{"compound": "Sc5SnTe5", "space_group": "#12", "method": "WC", "calculated band gap [eV]": 0.00}
{"compound": "Nb5Ru3(110) surface", "space_group": "#123", "system": "11.2 Å slab", "method": "WC", "calculated band gap [eV]": 0.00}
{"compound": "ScCuOS(100) surface", "space_group": "#129", "system": "7.2 Å slab", "method": "HISS", "remark": "doubtful: the cells may differ in a second way, such as a distortion that only some of them made, so their differences needn't come from the stated change", "calculated band gap [eV]": 2.95}
{"compound": "KAuTe2", "space_group": "#127", "method": "DFT-LDA", "calculated band gap [eV]": 0.68}
{"compound": "Sb3AsAg4Se8", "space_group": "#166", "method": "v2-sregTM", "calculated band gap [eV]": 0.00}
{"compound": "D03 Ta3W(110) surface", "space_group": "#225", "system": "6.9 Å slab", "method": "HSE06 hybrid DFT", "calculated band gap [eV]": 0.00}
{"compound": "Au4Ag4Sn", "space_group": "I4/mmm", "system": "(110) surface, 12.6 Å film", "method": "HSE06 hybrid DFT", "calculated band gap [eV]": 0.00}
{"compound": "KCdIrCl6", "space_group": "#5", "method": "HSE06 hybrid DFT", "calculated band gap [eV]": 3.81}
{"compound": "In3GaAs4(11-20) surface", "space_group": "#156", "system": "6.3 Å slab", "method": "HSE06 hybrid DFT", "calculated band gap [eV]": 1.61, "expt.": "bulk In0.75Ga0.25As (alloy, F-43m): band gap = 0.57 eV (12 K, band-to-band photoluminescence peak)"}
{"compound": "MgCd2STe2(11-20) surface", "space_group": "#156", "system": "11.0 Å slab", "method": "HSE06 hybrid DFT", "calculated band gap [eV]": 2.32}
{"compound": "Nb4AlC2P", "space_group": "#187", "method": "r2SCAN+SOC", "calculated band gap [eV]": 0.00}
{"compound": "YSc2InN4(110) surface", "space_group": "#74", "system": "4.6 Å slab", "method": "HSE06 hybrid DFT", "calculated band gap [eV]": 2.09}